At the HSE06 hybrid DFT level, the (001) surface of Na2CuInP2 in P-4m2 (14.2 Å film) shows an ionization energy of 2.56 eV. According to DFT-LDA, Sr$_2$N(11$\bar{2}$0) surface in R$\bar{3}$m (7.6 Å slab) has an ionization energy of 0.98 eV. At the DFT (PBEsol) level, the (001) surface of beta-TaNO in P21/c (5.1 Å film) shows an ionization energy of 6.93 eV. According to DFT (PBEsol), emplectite CuBiS$_2$(010) surface (9.7 Å slab) has an ionization energy of 4.80 eV. At the PBE+D4 level, β-Ga$_2$O$_3$(100) surface (12.1 Å slab) shows an ionization energy of 7.03 eV. At the DFT-LDA level, LaAlO$_3$(100) surface in I4/mcm (5.4 Å slab) shows an ionization energy of 6.12 eV. At the DFT (PBE) level, a free-standing 2D crystal of 1T-HfSe$_2$ in P$\bar{3}$m1 (2-layer stack) shows an ionization energy of 5.43 eV. According to DFT-LDA, YNaOS(11$\bar{2}$0) surface in P3m1 (6.4 Å slab) has an ionization energy of 4.93 eV. According to DFT (PBE), 3C-GaP(110) surface (9.6 Å slab) has an ionization energy of 5.37 eV. Experimentally, it has an ionisation energy of 6.01 eV ((110) face). At the DFT (PBE) level, a sheet of Sn2SSe (remark: doubtful) shows an ionization energy of 4.34 eV. According to revPBE+D3(BJ), In$_2$Al$_3$P$_3$As$_2$(11$\bar{2}$0) surface in R3m (4.0 Å slab) has an ionization energy of 5.46 eV. At the HSE06 hybrid DFT level, the (100) surface of Te5Se in C2 (5.9 Å film) shows an ionization energy of 5.56 eV. At the DFT (PBEsol) level, a (001) slab of Al$_2$Si$_2$O$_7$ (film thickness ~9 Å, plane indexed on the ordered lattice, In replacing the outermost Al atoms) shows an ionization energy of 5.02 eV. According to HSE06 hybrid DFT, rock-salt SnTe(001) surface (15.7 Å slab) has an ionization energy of 4.23 eV. According to DFT (PBE), Ga$_5$N$_2$P$_2$As(11$\bar{2}$0) surface in R3m (5.4 Å slab) has an ionization energy of 5.15 eV. According to DFT (PBE), In$_3$NPAs(11$\bar{2}$0) surface in P3m1 (6.0 Å slab) has an ionization energy of 4.72 eV. At the DFT (PBEsol) level, a free-standing 2D crystal of HfPt$_2$S$_6$ in P$\bar{3}$1m (1-layer slab) shows an ionization energy of 6.14 eV. According to PBE+D3, the (111) face of cuprite (Cu$_2$O) (12.2 Å slab) has an ionization energy of 4.74 eV. As measured, it has an ionisation energy of 5.78 eV ((111) face, 90 K, 6 eV laser photoemission). At the HSE06@PBE level, a free-standing 2D crystal of orthorhombic GeS in Pnma (2-layer stack) shows an ionization energy of 5.23 eV. Experimentally, GeS (orthorhombic (GeS-type, Pnma)) has an ionisation energy of 5.7 eV (photoemission). According to PBE+D3(BJ), a free-standing 2D crystal of HfPtS$_4$ in P2/m (3-layer stack) (remark: doubtful: the cells may differ in a second way, such as a distortion that only some of them made, so their differences needn't come from the stated change) has an ionization energy of 6.02 eV. At the DFT (PBE) level, the (0001) surface of A-type Y2O3 in P-3m1 (11.8 Å film) shows an ionization energy of 6.33 eV. At the r2SCAN+rVV10 level, a sheet of BiSb3O4Br4 (remark: doubtful) shows an ionization energy of 6.87 eV. At the DFT-LDA level, a free-standing 2D crystal of PbSe in Cmcm (3-layer stack) shows an ionization energy of 4.74 eV. At the r2SCAN meta-GGA level, a free-standing 2D crystal of Mo$_2$S$_2$SeTe (remark: doubtful) shows an ionization energy of 4.91 eV. According to PBE+D3(BJ), a free-standing 2D crystal of TlGa$_3$Ge$_4$Te$_4$ in Cm (2-layer stack) (remark: doubtful) has an ionization energy of 4.48 eV. According to DFT-LDA, ZrTiO$_4$(010) surface in Pc (14.8 Å slab) has an ionization energy of 7.52 eV. According to HSE06 hybrid DFT, Al$_2$O$_3$(11$\bar{2}$0) surface in R3m (7.5 Å slab) has an ionization energy of 7.75 eV. At the DFT (PBE) level, a (010) film of V2O5 (about 12 Å thick, with S for the outermost O) shows an ionization energy of 6.60 eV. According to DFT (PBE), the (110) surface of 3C-SiC in F-43m (20.0 Å film, hydrogen-capped) has an ionization energy of 5.07 eV. According to HSE06@PBE, a free-standing 2D crystal of Pb$_4$S$_3$O has an ionization energy of 4.45 eV. According to HSEsol, a sheet of Sn2PtS3Se3 in Cm (1 layer) (remark: doubtful) has an ionization energy of 6.29 eV. According to rVV10, the (11-20) surface of CuPt-ordered InAlP2 in R3m (12.1 Å film) has an ionization energy of 5.55 eV.